Task: estimate the vdW-DF-C09 result for neutral Vac_Ta in Al6 Ta1 W1 (P4/mmm) (32-atom cell, from the pure elements) (remark: doubtful: it includes the strain energy of another functional's geometry).
Answer: E_f 1.73 eV

Q: What does PBEsol give for a (100) slab of Fe1 Se1 Te1 (Pmn2_1) (7.4 Å film) (remark: doubtful)?
A: The average distance from each atom to its closest neighbor is 2.302 Å, the film thickness (nucleus to nucleus) is 5.786 Å and the shortest nearest-neighbor distance is 2.213 Å.

Task: estimate the HSE06@PBE result for S_Se in t-selenium (1 in 27).
Answer: calculated largest energy gap near the Fermi level 1.054 eV and calculated gap between the highest occupied and lowest unoccupied levels 1.054 eV
Experiment gives undoped Se (hexagonal, P3121) a band gap of 1.74 eV (300 K).

Q: What does AM05 give for Bi1 Pt2 Sn1 (P-6m2)?
A: The cell volume per atom is 21.2 A^3/atom.

Task: estimate the SCAN result for a (110) slab of cubic cadmium sulfide (F-43m) (6.2 Å film) (remark: doubtful: it includes the strain energy of another functional's geometry).
Answer: surface energy 0.50 J/m²

Task: estimate the LDA result for CsI (cesium iodide) (Fm-3m).
Answer: cell volume per atom 51.3 A^3/atom
Experiment gives CsI (Pm-3m) a volume of 47.62 Å³/atom (diffraction).

Q: What does r²SCAN give for Se_As in a sheet of As1 Bi1 In2 (25% Se)?
A: The DOS near E_F (about ±0.4 eV) is 0.197 states/eV per atom.

Q: What does r²SCAN give for Y2AlSi2 (Immm)?
A: The cell volume per atom is 20.4 A^3/atom.
Experiment gives it a volume of 20.17 Å³/atom (diffraction).

Q: What does LDA give for a (100) slab of C5 Hf1 Si4 (I-4) (10.6 Å film) (remark: doubtful: it includes the strain energy of another functional's geometry)?
A: The surface energy is 3.83 J/m².

Task: estimate the PBE result for the (111) surface of AuCu3-type ScIn3 (Pm-3m) (7.7 Å film) (remark: doubtful: it includes the strain energy of another functional's geometry).
Answer: surface energy 0.56 J/m²

Q: What does r²SCAN give for the (001) surface of WMoSi4 (I41/amd) (7.8 Å film)?
A: The DOS near E_F (about ±0.2 eV) is 0.357 states/eV per atom.

Task: estimate the PBE result for neutral Te_i in Nb5 Te4 (I4/m) (27-atom cell).
Answer: DOS near E_F (about ±0.4 eV) 0.619 states/eV per atom

Q: What does SevenNet-l3i5 (machine-learned potential) give for HfTiSi4 (Amm2)?
A: The lowest optical phonon frequency at Γ (imaginary shown as negative) is 125.2 1/cm.

Task: estimate the PBEsol result for In3Al2As5 (Imm2).
Answer: m_h* (harmonic average over directions) 0.333 m_e

Q: What does r²SCAN give for a two-dimensional (2D) nanosheet of Ge1 Pb1 S3?
A: The CBM depth below vacuum is 3.48 eV.

Task: estimate the PBEsol result for a (110) slab of In2Si2O7 (indium disilicate) (C2/m) (15.6 Å film).
Answer: surface energy 0.92 J/m²

Task: estimate the PBEsol result for Al_Si (8-fold site) in Ca5 Si3 (Fmmm) (1 in 12).
Answer: substitution energy E_sub 0.94 eV

Task: estimate the PBEsol result for Cl substituting for Se in Cd4S2TeSe (Pmm2) (1 in 4).
Answer: substitution energy E_sub 0.30 eV

Task: estimate the PBEsol result for a (110) slab of Co1 Fe1 (Pm-3m) (5.9 Å film).
Answer: net magnetization 2.21 μB/atom

Task: estimate the PBEsol result for Bi_Ge in C1 Ge1 Si2 (P3m1) (1 in 9).
Answer: DOS near E_F (about ±0.4 eV) 0.286 states/eV per atom

Q: What does PBEsol give for Al2 Ga1 N3 (Cmc2_1)?
A: The unit-cell edge length a is 3.135 Å, the cell length b is 16.29 Å, the lattice parameter c is 5.058 Å, the density is 4.262 g/cm^3, the average distance from each atom to its closest neighbor is 1.898 Å and the average distance d_avg from Ga to the 4 nearest atoms is 1.939 Å.

Q: What does PBEsol give for a two-dimensional (2D) nanosheet of Pt1 Se3 Te1 Ti1?
A: The formation energy from the elements is -0.66 eV atom⁻¹.

Q: What does r²SCAN give for Cu1 Na2 S4 Ti1 (P-6m2)?
A: The formation energy from the elements is -0.91 eV atom⁻¹.

Task: estimate the PBEsol result for Al1 F1 Pb1 S2 (P4/mmm).
Answer: unit-cell edge length a 4.787 Å and lattice parameter c 3.753 Å

Task: estimate the PBEsol result for Ag1 Cu1 In2 Se8 Zn4 (Amm2).
Answer: density 5.611 g/cm^3, average distance from each atom to its closest neighbor 2.459 Å, unit-cell edge length a 8.148 Å, cell length b 8.140 Å, lattice parameter c 11.55 Å and average distance d_avg from Cu to the 4 nearest atoms 2.412 Å

Task: estimate the WC result for a (110) slab of B2 PdCu (Pm-3m) (8.5 Å film) (remark: doubtful).
Answer: DOS near E_F (about ±0.2 eV) 0.730 states/eV per atom

Q: What does PBEsol give for Al4 Ni3 (C2/m) (remark: doubtful: it includes the strain energy of another functional's geometry)?
A: The formation energy from the elements is -0.36 eV atom⁻¹.

Q: What does LDA give for Ge1 Li8 O8 Si1 (Amm2) (remark: doubtful)?
A: The m_h* (harmonic average over directions) is 2.981 m_e.

Q: What does PBEsol give for Ag1 Br5 Cl1 Cs2 In1 (I4mm)?
A: The cell volume per atom is 31.8 A^3/atom.

Q: What does HSE06@PBE give for a two-dimensional (2D) nanosheet of rhombohedral molybdenum disulfide (4 layers)?
A: The calculated band gap E_g is 1.39 eV.

Task: estimate the PBEsol result for a two-dimensional (2D) nanosheet of Br3 Cl3 Cr1 Ti1.
Answer: net magnetization 0.50 μB/atom

Task: estimate the PBE result for AlTaN2O (Cc).
Answer: formation energy from the elements -1.60 eV atom⁻¹